[MEAM (force field)] intermetallic Mn2Fe3Ni5 (space group P2/m, no. 10) (remark: doubtful: it relaxed to a cell whose proportions differ from the given one's by over 8%): cell volume per atom = 11.6 A^3/atom
[AM05] hafnium zirconium oxide (HfZr3O8) (space group Amm2, no. 38): calculated VBM–CBM gap = 4.09 eV
[r2SCAN+rVV10] α2-Ti3Al: E_f = -0.31 eV atom⁻¹; vs experiment: formation enthalpy -100 kJ/mol, or -0.26 eV/atom
[PET-OMAD-S+D3(BJ) (machine-learned potential)] AlB3N4 (space group Pmm2, no. 25), at a pressure of 4.5 GPa: cell volume per atom = 8.8 A^3/atom
[PBE+U] Pb2NiMoO6 (space group I4/m): magnetic moment per atom = 0.00 μ_B/atom
[DFT (PBEsol)] α′-Ag3In (space group Pm-3m, no. 221), at a pressure of 10 GPa: average Fermi velocity = 12.92 10⁵ m/s, Drude ħω_p (rms average over x, y and z) = 8.767 eV, direction-averaged ρλ = 8.640 10⁻¹⁶ Ω m²
[DFT (PBEsol)] GaAl2As3 (space group Imm2), +2% biaxial strain in the (001) plane: calculated VBM–CBM gap = 1.08 eV
[MACE-MPA-0 (machine-learned potential)] magnesium zinc oxide (Mg3ZnO4) (space group Pm-3m, no. 221): vL (polycrystal) = 8.218 km/s, polycrystalline transverse sound velocity = 4.826 km/s, Debye temperature ΘD from the average sound velocity = 744.5 K
[DFT (PBE)] intermetallic HoMn4Fe2Al6 (space group Immm, no. 71): cell volume per atom = 14.3 A^3/atom
[SCAN] scandium gallium aluminum nitride (Sc2Ga2AlN5) (space group I4mm, no. 107): calculated VBM–CBM gap = 0.78 eV
[EAM (force field)] intermetallic Fe9CoPd2 (space group P4/mmm, no. 123): bulk modulus B = 181 GPa
[DFT (PBE)] intermetallic MnFePtNi (space group Pmm2, no. 25), -1.5% equibiaxial strain in (001), other strain components zero: mean density of states in a window of roughly ±0.4 eV centred on EF = 0.979 states/eV per atom, largest atomic spin magnetic moment = 3.432 μ_B, strain energy = 8.001 meV/atom, mean in-plane normal stress in the tension-positive convention = -6.352 GPa
[MACE-MPA-0 (machine-learned potential)] Ta3CB2 (space group Amm2, no. 38): cell volume per atom = 11.9 A^3/atom
[WC] TiSiO4 (space group C2, no. 5), (010)-plane biaxial strain: +1% (remark: doubtful): direction-averaged hole mass mh (harmonic mean) = 1.957 m_e
[PBE+D3] Cd2Zn2S3Te (space group P3m1, no. 156): lowest q = 0 optical phonon frequency ν_opt (minus sign if imaginary) = 20.26 cm⁻¹
[DFT-LDA] intermetallic VCr2Sn (space group Fm-3m, no. 225) (remark: doubtful): E_f = 0.15 eV atom⁻¹
[DFT (PBE)] SnSb2Te4, nanosheet: lattice parameter along the a axis = 4.369 angstrom, average nearest-neighbor distance ⟨dNN⟩ = 3.082 angstrom, height difference Δz between the highest and lowest atoms = 11.14 angstrom
[DFT (PBEsol)] cadmium mercury telluride (CdHgTe2) (space group R-3m, no. 166): calculated VBM–CBM gap = 0.00 eV
[r2SCAN+D3(BJ)-ATM] indium gallium oxide (In3GaO6) (space group R32, no. 155): E_f = -1.88 eV atom⁻¹
[GFN1-xTB (tight binding)] SnSi4Ge5 (space group I-4m2), +3% biaxial strain in the (001) plane: cell volume per atom = 24.6 A^3/atom
[r2SCAN meta-GGA] lithium copper chromium fluoride (Li3CuCr2F12) (space group P-3, no. 147): largest atomic spin magnetic moment = 2.600 μ_B
[PET-OMat-S (machine-learned potential)] CuAu-I-type Ga2AsSb: isotropic shear modulus μ (Hill approximation) = 32.83 GPa, Hill-averaged Young's modulus = 81.19 GPa, elastic constant C11 = 100.2 GPa, elastic constant C12 = 18.50 GPa, elastic constant C13 = 35.87 GPa, elastic constant C33 = 81.13 GPa
[MACE-MPA-0 (machine-learned potential)] indium aluminum nitride (InAlN2) (space group P3m1, no. 156), +1.5% [0001] uniaxial strain: lowest q = 0 optical phonon frequency ν_opt (minus sign if imaginary) = 138.7 cm⁻¹
[DFT (PBEsol)] Pd2GeSi (space group Pmn21) (remark: doubtful): mean density of states in a window of roughly ±0.2 eV centred on EF = 0.252 states/eV per atom
[HSE06 hybrid DFT] cobalt indium lead sulfide (Co3InPbS2) (space group R-3m, no. 166), (0001)-plane biaxial strain: -4.5%: calculated VBM–CBM gap = 1.11 eV
[PBE+rVV10L] intermetallic V3Mn (space group Cmmm, no. 65), -1.2% [001] uniaxial strain: cell volume per atom = 12.5 A^3/atom
[revTPSS] AlB2P3 (space group Cmcm): calculated Eg^dir = 0.883 eV
[DFT (PBE)] hafnium titanium silicide (HfTi3Si4) (space group Pm, no. 6): lattice parameter along the a axis = 5.078 angstrom, b = 3.680 angstrom, lattice constant c = 6.643 angstrom, calculated density = 5.811 g/cm3, average nearest-neighbor distance ⟨dNN⟩ = 2.513 angstrom, angle between the a and c axes of the conventional cell = 90.51 degrees
[r2SCAN+D3(BJ)] intermetallic La3Al (space group Pm-3m, no. 221), keeping the La3In lattice: mean density of states in a window of roughly ±0.2 eV centred on EF = 1.347 states/eV per atom, average Fermi velocity = 3.080 10⁵ m/s
[DFT (PBEsol)] MnRu2Al (space group I4/mmm), -1% biaxial strain in the (001) plane: out-of-plane strain ε⊥ for the (001) orientation = 0.898 %
[MACE-MPA-0 (machine-learned potential)] SiO2 (space group I41/amd, no. 141): relative total energy (P21 phase taken as zero) = 264.8 meV/atom
[HSE06@PBE] BaCO3 (space group Pnma, no. 62): calculated Eg^dir = 6.069 eV